PBEsol predicts that AlIrMn2 (F-43m, No. 216) (remark: doubtful) has an average DOS within approximately ±0.4 eV of the Fermi level of 0.508 states/eV per atom, a spin polarisation in the vicinity of the Fermi level of 73.45 % and a highest spin moment of any atom of 2.853 Bohr magnetons.
PBEsol gives a neutral Cd vacancy (site 2 of 6) in Cd6SSeTe4 (Cm) (24-atom cell) an average outward displacement of the defect's nearest neighbors of -0.268 angstrom and a greatest distance moved by any host atom of 0.363 angstrom.
HISS predicts that the (110) surface of NbWO4 (I41md) (7.3 Å film) has a vacuum work function of 4.86 eV.
PBEsol gives Li substituting for Zn in ZnGa2SSe3 (P1) (1 in 5) a substitution energy of 0.25 eV.
PBEsol gives the Al4RhYGe2 (11-20) surface (R-3m, No. 166) (10.2 Å thick film) (remark: doubtful) an average DOS within approximately ±0.2 eV of the Fermi level of 0.339 states/eV per atom.
r²SCAN predicts that the Ag5ZrMg4 (110) surface (P4/mmm, No. 123) (6.8 Å thick film) (remark: doubtful) has an average DOS within approximately ±0.2 eV of the Fermi level of 0.479 states/eV per atom.
PBEsol gives a neutral Se vacancy (next to 6 Mg) in MgScSe2 (P-3m1) (36-atom cell) an average DOS within approximately ±0.4 eV of the Fermi level of 0.381 states/eV per atom.
LDA predicts that Pd2PtMg3 (P4/mmm, No. 123) has an average DOS within approximately ±0.4 eV of the Fermi level of 0.283 states/eV per atom.
PBEsol gives Ag4Pd5 (I4/mmm, No. 139) (remark: without LO-TO splitting) a maximum zone-center phonon frequency (no LO-TO splitting) of 188 cm-1.
PBEsol predicts that neutral V_Si (site 3 of 6) in ordered Si0.5Sn0.5 (Pmm2, No. 25) (24-site supercell, μ_Si at the Si-rich limit) (remark: doubtful: a label or description may not fit the structure that was computed) has a formation energy of 0.48 eV.
PBEsol gives Ge_Si in NiNbSi (P4/nmm, No. 129) (substitution level 1/8) a substitution energy of 0.71 eV.
PBEsol gives the V3C2 (010) surface (Cmcm, No. 63) (4.6 Å thick film) a vacuum work function of 4.70 eV.
optB88-vdW predicts that the Ga3PtBa (100) surface (I4mm, No. 107) (13.4 Å thick film) has an average DOS within approximately ±0.2 eV of the Fermi level of 0.601 states/eV per atom.
HSE06 gives the Mg3SSe2 (010) surface (Immm, No. 71) (10.7 Å thick film) a CBM depth below vacuum of 2.76 eV.
r2SCAN+D4 predicts that neutral V_Ba in SrBa2B2O6 (C2/m, No. 12) (33 atoms per supercell, pure elements as reference) (remark: doubtful: it includes the strain energy of another functional's geometry) has a formation energy of 8.66 eV.
PBEsol predicts that Ir6Ti2B (P4/mmm, No. 123) has an average DOS within approximately ±0.4 eV of the Fermi level of 0.372 states/eV per atom.
PET-MAD-S 1.6 (machine-learned potential) gives Si_Al in ordered ZrIn0.5Al0.5 (P4/mmm, No. 123) (substitution level 1/8) a substitution energy of -0.23 eV.
PBEsol gives the (110) surface of MgPtAgGa (F-43m) (8.9 Å film) a specific surface energy of 0.97 J m-2.
PBEsol gives the ordered GaP0.2As0.8 (100) surface (Imm2, No. 44) (4.0 Å thick film) a CBM depth below vacuum of 3.71 eV.
HSEsol gives CdAg2GeSe3Te (Cm, No. 8) a calculated energy band gap of 0.61 eV.
r2SCAN+SOC predicts that the (100) surface of Sc2Ru3Al (Cmmm) (8.7 Å film) (remark: doubtful: it includes the strain energy of another functional's geometry) has a specific surface energy of 2.14 J m-2.
PET-OMAD-S (machine-learned potential) gives In4AlGaAs2Sb4 (C222) a volume of 23.9 Å³ per atom.
TASK gives the (010) surface of Ag2CdSiSeTe3 (Cm) (4.4 Å film) a calculated energy band gap of 2.66 eV.
r²SCAN gives the YSr2S3 (11-20) surface (P-3m1, No. 164) (8.1 Å thick film) an average nearest-neighbor distance ⟨dNN⟩ of 2.794 angstrom, a height difference between the highest and lowest nuclei in the film of 6.431 angstrom and a minimum distance between any two atoms of 2.634 angstrom.
PBEsol gives AgHg2BSe4 (I-4) a ΔHf of -0.12 eV/atom.
LDA gives the MoNbN2 (11-20) surface (P6_3/mmc, No. 194) (7.2 Å thick film) a vacuum work function of 3.85 eV.
PBEsol gives Ag_Bi (6-fold site) in triclinic bismuth niobate (substitution level 1/4) a calculated largest gap near EF of 1.852 eV and a calculated energy gap between occupied and unoccupied states of 0.514 eV. Experiment gives BiNbO4 (P-1) an optical gap of 3.36 eV (at an unstated temperature, by diffuse reflectance, on a polycrystal).
PBEsol gives PbSnCd2P4 (I-4, No. 82) a volume of 25.8 Å³ per atom.
WC predicts that the ordered La2Br2.5Cl0.5 (010) surface (C2/m, No. 12) (6.0 Å thick film) has a calculated energy band gap of 0.00 eV.
HSE06 predicts that Zn_Co in PdCo2Sc3 (P4/mmm, No. 123) (substitution level 1/8) has an average DOS within approximately ±0.4 eV of the Fermi level of 0.406 states/eV per atom, a spin polarisation in the vicinity of the Fermi level of 22.01 % and a highest spin moment of any atom of 1.718 Bohr magnetons.
r²SCAN predicts that the Al4NiRh2 (0001) surface (R-3m, No. 166) (13.3 Å thick film) has a specific surface energy of 1.63 J m-2.
r²SCAN gives Ti3Nb2Al2 (R-3m) an a of 4.520 angstrom, a lattice constant c of 20.12 angstrom, a crystal density of 5.364 g/cm3, an average nearest-neighbor distance ⟨dNN⟩ of 2.744 angstrom and a minimum distance between any two atoms of 2.708 angstrom.